Simulation summary

We ran r2SCANh on RbRhS2 (R-3m, rhombohedral) and found that its calculated band gap is 2.00 eV. When Cs2AgF3 (Immm, orthorhombic) is calculated with DFT-HSE06, the calculated band gap is 4.13 eV. When SrZrO3 (R-3) is calculated with vdW-DF3-opt1, the calculated band gap is 4.71 eV. We ran DFT-HSE06 on Rb2Na2SeTe (P4mm) (on the lattice of Cs2Na2SeTe) and found that its calculated band gap is 2.48 eV. We ran SG4 on La2TeSeO6F2 (P1, triclinic) and found that its calculated band gap is 4.04 eV. We ran DFT-r2SCAN on ZnHg2S3 (Cc) and found that its calculated band gap is 0.55 eV. We ran GW (G₀W₀@r2SCAN) on CuAgGa2S2Se2 (P1, triclinic) (lattice parameters set to CuAgIn2S2Se2 values) and found that its calculated band gap is 0.75 eV. We ran TPSS on CrWMo2Pt8 (I4/mmm, tetragonal) and found that its calculated band gap is 0.00 eV. We ran DFT-HSE06 on D022 NbPd3 (I4/mmm, tetragonal) and found that its calculated band gap is 0.00 eV. We ran DFT-r2SCAN on IrRhZnAl (F-43m, cubic) ((110)-plane biaxial strain: -2.4%) and found that its calculated band gap is 0.00 eV. When La2AgNiSb2 (P-6m2, hexagonal) is calculated with DFT-HSE06, the calculated band gap is 0.00 eV. Measurements on unstrained Cs3Bi2Br9 (layered vacancy-ordered triple perovskite, P-3m1) find an optical gap of 2.58 eV (powder, 300 K, diffuse reflectance). When Cs3Bi2Br9 (P-3m1) (+3% biaxial strain in the (0001) plane) is calculated with evGW0@r2SCAN, the calculated band gap is 4.37 eV. When AgPbBr3 (Pm, monoclinic) (+2.4% biaxial strain parallel to (001), zero out-of-plane strain) is calculated with r2SCAN+rVV10, the calculated band gap is 2.59 eV. When Al2WO6 (P-31m, trigonal) (at 10 GPa) is calculated with DFT-HSE06, the calculated band gap is 3.91 eV. When V4SnN2O (P-6m2, hexagonal) (lattice parameters set to Ti4SnN2O values) is calculated with DFT-PBEsol, the calculated band gap is 0.00 eV. We ran DFT-HSE06 on Rb2CaMgSb2 (P-4m2, tetragonal) and found that its calculated band gap is 1.78 eV.